Computed values

Ta3WS7Se (space group P3m1) by PBE+D3(BJ) → computed band gap 0.00 eV
Mg2AlTaO6 (space group Fm-3m) by r2SCAN+rVV10 → volume 10.8 Å³/atom
ordered Si0.5Ge0.5 (space group I-4m2) by WC → density of states within about 0.2 eV of the Fermi level 0.370 states/eV per atom, mean Fermi velocity 13.18 10⁵ m/s
RuCo3GeSi3 (space group R3) by MACE-MPA-0 (machine-learned potential) → volume 11.8 Å³/atom
RbLiSO (space group P3m1) by LAK → volume 22.8 Å³/atom
IrPtNi2Si4 (space group Pm) by PBE → volume 13.7 Å³/atom
ordered Hf0.5Zr0.5MoO4 (space group C222) by MACE-MPA-0 (machine-learned potential) → shear modulus (Hill average) 35.33 GPa, Young's modulus (Hill average) 98.70 GPa, Poisson's ratio (Hill average) 0.397, longitudinal speed of sound in a polycrystal 5.996 km/s, transverse speed of sound in a polycrystal 2.478 km/s, elastic Debye temperature 344.9 K
TaWTi2N4 (space group P3m1), under uniaxial strain of +2.4% in the [0001] direction, other dimensions fixed by PBEsol → mean distance to the nearest neighbour 2.174 Å, shortest distance from Ta to its first shell of neighbours 2.213 Å, longest distance from Ta to its first shell of neighbours 2.243 Å
AgAsO2 (space group C2), +0.5% uniaxial strain along [001] by PET-OMat-S (machine-learned potential) → volume 17.4 Å³/atom
gamma-germanium(IV) nitride (space group Fd-3m), biaxially strained by -0.75% in the (001) plane by PET-MAD-S 1.6 (machine-learned potential) → lowest optical phonon at the zone centre (negative if imaginary) 151.6 cm⁻¹
Ge3Si2C (space group P3m1), biaxially strained by -1% in the (0001) plane by AM05 → density of states within about 0.2 eV of the Fermi level 0.105 states/eV per atom, energy relative to the unstrained cell 2.369 meV/atom, mean in-plane stress, positive in tension -1.969 GPa
Gd3Pd5Ga (space group Imma) by PBE+U → lattice constant a 7.326 Å, lattice constant b 13.05 Å, lattice constant c 7.607 Å
cinnabar-type mercuric selenide (space group P3221) by PBEsol+D3(BJ) → hole mass (harmonic mean over directions) 0.630 m_e; vs experiment: HgSe (zinc blende, F-43m): hole mass = 0.78 m_e (single value)
w-boron nitride (space group P63mc) by PBE0 → computed band gap 7.29 eV; vs experiment: BN (phase not stated): band gap = 6.0 eV
WSe2, sheet, +2% biaxial strain in its plane by r2SCAN → energy relative to the unstrained cell 11.73 meV/atom, mean in-plane stress, positive in tension 2.906 N/m
TlVC2 (space group R3m) by PBE (remark: without LO-TO splitting) → highest zone-center phonon frequency 768 cm-1
HfPtS4 (space group P2/m), +1.5% biaxial strain in the (100) plane by r2SCAN+D3(BJ) → lattice constant a 5.702 Å, lattice constant b 3.643 Å, lattice constant c 6.016 Å, density 6.670 g/cm³, mean distance to the nearest neighbour 2.444 Å, shortest distance from Hf to its first shell of neighbours 2.538 Å
Lu2O2S (space group P-3m1) by PBEsol → computed smallest direct gap 2.915 eV; vs experiment: optical gap = 4.48 eV (at an unstated temperature, by diffuse reflectance, on a powder)
NaPb5 (space group P-421m), at the lattice parameters of NaSn5 by WC → density of states within about 0.4 eV of the Fermi level 0.470 states/eV per atom
Cd3Mg3SSe5 (space group P3m1) by r2SCAN+D3(BJ) → computed smallest direct gap 1.849 eV
ordered Cd0.5Zn0.5Al2O4 (space group F-43m) by PBE → computed smallest direct gap 3.110 eV
VSnS4 (space group P-3m1) by LDA → largest spin moment on one atom 0.983 μB
marcasite FeTe2 (space group Pnnm), +2% uniaxial strain along [010] by PET-OMat-S (machine-learned potential) → volume 21.6 Å³/atom; vs experiment: unstrained FeTe2 (Pnnm): volume = 21.44 Å³/atom (diffraction)
TiVCN (space group P4/mmm) by PBEsol → bulk modulus 310 GPa
NbNF (space group Pmn21) by LDA (remark: doubtful: it includes the strain energy of another functional's geometry) → formation energy -1.93 eV/atom
calcite-type scandium borate by PBEsol → formation energy -3.09 eV/atom
alpha-zirconium by optB88-vdW (remark: doubtful) → mean Fermi velocity 2.859 10⁵ m/s
delafossite PtCoO2 by PET-MAD-S 1.6 (machine-learned potential) → volume 10.2 Å³/atom
PbPtCo2O4 (space group P2/m) by PET-MAD-S 1.6 (machine-learned potential) → lowest optical phonon at the zone centre (negative if imaginary) 28.10 cm⁻¹
MgB2ZrO6 (space group R-3) by PBE → mean electron effective mass 2.40 m_e
ordered GaAs0.5Sb0.5 (space group Cm) by PBEsol → volume 20.6 Å³/atom
Ta5MoC3N3 (space group P3m1), +2% uniaxial strain along [11-20] by PBEsol → mean transverse strain -0.457 %